Computed values

compound  space group  system  theory  result  expt.
CdZnSiO4  I212121  neutral Vac_Cd, 28-atom cell  PBEsol  net spin magnetisation per cell 2 μB; maximum local spin moment 0.196 μB  -
HfZrO4  P-4m2  neutral Zr_i, 24-atom cell  PBE  calculated largest spacing between adjacent energy levels near the Fermi level 2.080 eV; calculated occupied-unoccupied gap 0.923 eV  -
PbZnO2  P4mm  two-dimensional crystal, 2 layers  rVV10  cleaving energy 0.5 J m-2  -
TaNbO5(010) surface  Cm  9.6 Å film  PBEsol  E_vac − E_CBM 4.1 eV  -
CoPt  Pmma  -  PBEsol  total magnetic moment per atom 1.2 μB per atom  CoPt (P4/mmm): net moment 1.2 μB/atom
Co2NiSi6(11-20) surface  P-3m1  5.6 Å film  LDA  mean NN distance 2.269 Å; vertical distance between the film's topmost and bottommost nuclei 3.829 Å; shortest interatomic distance 2.253 Å  -
RuNiGe2  P4/mmm  -  PBEsol  mean atomic volume 13 Å^3/atom  -
CsTlI2(10-10) surface  P-3m1  13.5 Å film  HSE06@PBE  valence band maximum below the vacuum level 6.1 eV  -
Mo3ReS8  Imm2  neutral Vac_S (site 4 of 4), 24-atom cell  PBE+D3(BJ)  mean radial displacement of the defect's first coordination shell (positive outward) 0.050 Å; maximum displacement of a host atom from its unrelaxed position 0.153 Å  -
MnBi  P63/mmc  (11-20) surface, 4.1 Å film  PBEsol  work function 4.1 eV  -
C15 ZrNi2  -  -  PBEsol  cell parameter a 6.874 Å  a = 6.925 Å (diffraction)
Pt2Ni2GeSi3  Pm  neutral Vac_Si (next to 2 Ni, 4 Pt and 2 Si), 32-atom cell, from the pure elements  PBEsol  formation enthalpy 2.0 eV  -